First-principles data

Compound; Symmetry; System; Method; Remark; Volume per atom [Å³/atom]; measured
Ni3Cu3Sn2; No. 166; -; SevenNet-l3i5 (machine-learned potential); -; 13.7; -
Pb5CdS6; No. 12; -; DFT (PBEsol); -; 24.7; -
alpha-Pt2Si; -; +1.5% uniaxial strain parallel to [001]; DFT-LDA; -; 15.1; unstrained Pt2Si (I4/mmm): volume = 15.49 Å³/atom (diffraction)
V3Pb; No. 194; biaxially strained by +1% in the (0001) plane; r2SCAN meta-GGA; -; 16.3; unstrained V3Pb (Pm-3n): volume = 15.04 Å³/atom (diffraction)
Ti3Hf2CrN6; No. 174; -; DFT (PBEsol); -; 10.8; -
Al2O3; No. 160; biaxially strained by -1% in the (0001) plane; PET-OMAD-S (machine-learned potential); -; 9.0; unstrained Al2O3 (R-3c): volume = 8.47 Å³/atom (diffraction)
Ni4GeSi; No. 59; -0.8% uniaxial strain parallel to [010]; DFT (PBE); -; 11.4; -
SnSiGe2; C2/m; -1% biaxial strain in the (001) plane; PET-OMat-S (machine-learned potential); -; 25.4; -
TiMoS3; No. 11; biaxially strained by -2.25% in the (001) plane; DFT (PBEsol); -; 15.6; -
Zn2HfSiO6; No. 146; -; SevenNet-l3i5+D3(BJ) (machine-learned potential); -; 10.1; -
Ru3Ga; P63/mmc; -; DFT (PBE); -; 14.0; -
HoP; No. 225; -; SevenNet-l3i5 (machine-learned potential); not the ground state; 22.4; volume = 22.26 Å³/atom (diffraction)
Pb2TlTaO6; No. 225; -; DFT (PBE); -; 14.9; -
KScSn2O6; No. 38; pressurized to 16 GPa; DFT (PBEsol); -; 12.0; -
AlB2P3; Cmcm; -; DFT-LDA; -; 16.2; -
rock-salt NaBr; No. 225; biaxially strained by +1.2% in the (001) plane; r2SCAN+rVV10; -; 25.8; unstrained NaBr (Fm-3m): volume = 26.64 Å³/atom (diffraction)
NaCu3O2; No. 166; pressurized to 2.5 GPa; MACE-MPA-0 (machine-learned potential); -; 14.3; -
MoSeTe; No. 187; biaxially strained by -1% in the (0001) plane; rev-vdW-DF2; -; 22.5; -
Ge5SSe2Te2; Cm; -; DFT (PBEsol); -; 23.1; -
InGaAl2O6; No. 8; -3% uniaxial strain parallel to [100]; DFT (PBE); -; 10.8; -
chalcopyrite CuGaSe2; -; -; revPBE+D3(BJ); -; 21.5; volume = 21.76 Å³/atom (293 K, diffraction)
Cd2InAl3O8; No. 8; -; SevenNet-0 (machine-learned potential); -; 11.8; -
fluorite-type LuH2; No. 225; -; r2SCAN meta-GGA; -; 10.4; volume = 10.62 Å³/atom (diffraction)
KYZr2O6; No. 38; -; MACE-MPA-0+D3(BJ) (machine-learned potential); -; 14.4; -
In3AlP2N2; Imm2; -; DFT (PBE); -; 19.6; -
Mn6IrAu; No. 187; -; r2SCAN meta-GGA; -; 11.7; -
AsTaTe4; No. 65; pressurized to 2 GPa; DFT (PBE); -; 30.1; -
RuO4; No. 15; pressurized to 6 GPa; r2SCAN+rVV10; -; 12.0; -
CaCu2ZrS4; No. 7; biaxially strained by +3.6% in the (100) plane; DFT (PBEsol); -; 17.8; -
ZnSnO2; No. 107; -; MACE-MPA-0 (machine-learned potential); -; 16.4; -
InGaS2; No. 160; -; MACE-MPA-0+D3(BJ) (machine-learned potential); -; 24.3; -
SrCaTi2O6; No. 121; -; PBE+U; -; 12.0; -